Simulation summary

w-aluminium nitride
functional: MEAM (force field)
remark: without LO-TO splitting
highest Γ-point phonon frequency: 803 cm^-1
measured: AlN (F-43m): highest zone-centre phonon = 646 cm⁻¹ (film, infrared spectroscopic ellipsometry)

CuAl₃ in Pm3̄m
functional: PET-OMAD-S (machine-learned potential)
remark: without LO-TO splitting
highest Γ-point phonon frequency: 328 cm^-1